Computed values

Formula & Space group & System & Theory & Remark & Result & observed \\
\hline
chalcopyrite zinc silicon phosphide & - & on the r2SCAN structure & r²SCAN with independent particles and G0W0's gap, where absorption reaches 1 per μm & - & calculated optical (excitonic) gap 3.06 eV & band gap = 2.1 eV (chalcopyrite) \\
cubic barium fluoride & Fm$\bar{3}$m & - & PET-OMATPES (a learned potential that was trained on r²SCAN), at its own relaxed structure and not DFT's & - & ΔE$_f$ -4.23 eV/atom & formation enthalpy = -1200 kJ/mol (298 K) \\
gamma′-Ni3Al & Pm-3m & - & DFT-PBEsol & - & longitudinal sound velocity 6.57 km/s; S-wave velocity V$_S$ 3.54 km/s; Debye temperature T$_D$ 521 K & Debye temperature = 467 K (Cu3Au type, calorimetric, from fit over 10 to 15 K, heat capacity) \\
kesterite CZGS & I$\bar{4}$ & - & DFT-PBE & - & lattice parameter a 5.360 Å; cell parameter along the c axis 10.648 Å & a = 5.342, c = 10.51 Å (X-ray diffraction) \\
gamma-Si3N4 & Fd-3m & - & optB86b-vdW & - & atomic volume 8.4 Å³/atom & Si3N4 (P63/m): volume = 10.39 Å³/atom (150 K, diffraction) \\
perovskite potassium copper trifluoride & I4/mcm & - & PBE0 & - & ΔE$_f$ -2.33 eV/atom & - \\
RhAs3 & Im-3 & - & r²SCAN0 & - & atomic volume 18.6 Å³/atom & volume = 18.86 Å³/atom (diffraction) \\
AlB2-type VB2 & P6/mmm & - & DFT-r2SCAN & - & atomic volume 7.8 Å³/atom & volume = 7.93 Å³/atom (295 K, diffraction) \\
C15 Pt$_2$Tm & - & - & vdW-DF-cx & - & lattice parameter a 7.557 Å & a = 7.556 Å (diffraction) \\
tetragonal terbium orthophosphate & - & - & r²SCAN+rVV10 & without LO-TO splitting & highest phonon wavenumber at q = 0 (without LO–TO splitting) 1061 cm^-1 & highest zone-centre phonon = 1049 cm⁻¹ (zircon, single crystal, 298 K, highest Raman-active mode, B1g internal; 11 of 12 expected Raman modes observed, polarized Raman) \\
cubic boron arsenide & - & - & MS2 & - & ΔE$_f$ -0.18 eV/atom & - \\
NaIn(TeO3)2 & Pbca & - & BEEF-vdW & - & atomic volume 16.0 Å³/atom & volume = 14.96 Å³/atom (298 K, diffraction) \\
hcp cadmium metal & P6$_3$/mmc & - & DFT-r2SCAN & - & elastic tensor component C$_{33}$ 38.3 GPa; elastic tensor component C$_{44}$ 15.9 GPa; elastic tensor component C$_{66}$ 39.9 GPa & C33 = 51.4 GPa (single crystal, 298 K), C44 = 19.9 GPa (at 300 K, by ultrasonic pulse-echo, on a single crystal), C66 = 36.5 GPa (hexagonal, single crystal) \\
ZnMn$_2$As$_2$ & P$\bar{3}$m1 & - & DFT-r2SCAN & - & atomic volume 19.5 Å³/atom & volume = 19.13 Å³/atom (diffraction) \\
UO2 & Fm-3m & - & vdW-DF-cx & - & bulk modulus 218 GPa & bulk modulus = 209 GPa (from measured elastic constants) \\
lawrencite (FeCl2) & R-3m & - & revPBE+D3 & D3 may have made this false & atomic volume 20.2 Å³/atom & volume = 21.91 Å³/atom (diffraction) \\
CeNaP$_2$Se$_6$ & P2$_1$/c & - & BEEF-vdW & - & lattice parameter a 12.502 Å; cell parameter along the b axis 7.814 Å; cell parameter along the c axis 11.897 Å; beta 112.46 deg & - \\
perovskite samarium scandate & - & - & DFT-r2SCAN & 4f levels left out & calculated energy band gap 4.99 eV & SmScO3 (Pnma): band gap = 5.55 eV (film, ellipsometry) \\
BiCu3S3 & P212121 & - & DFT-r2SCAN & - & ΔE$_f$ -0.29 eV/atom & formation enthalpy = -209.9 kJ/mol (powder, 298 K, EMF with solid electrolyte) \\
sodium triborate (NaB$_3$O$_5$) & P2$_1$/c & - & r²SCAN0 & - & calculated energy band gap 8.23 eV & - \\
bismuth telluride chloride (BiTeCl) & P6$_3$mc & - & revPBE & it relaxed far from the starting structure & lattice parameter a 4.352 Å; cell parameter along the c axis 16.684 Å & a = 4.241 Å \\
potassium nonahydridorhenate(VII) (K$_2$ReH$_9$) & P$\bar{6}$2m & - & PBE0 & - & calculated energy band gap 7.18 eV & - \\
Li3BO3 & P21/c & - & HSE06+D3 & - & static k value 6.4 & static permittivity = 5 (ceramic, approximate value, microwave frequency) \\
Ti$_3$GeC$_2$ MAX phase & - & - & LAK & - & atomic volume 12.5 Å³/atom & - \\